First-principles data

The (111) surface of CaMo₃Se₄ (No. 2) was studied in DFT (r2SCAN), where its surface energy equals 0.47 J/m2. NASICON-type magnesium titanium phosphate was studied in a hybrid's calculation of manganese's light (HSE06 ΔSCF on r2SCAN+U's structure, scaled to measurement), where its energy of Mn²⁺'s emission equals 2.09 eV.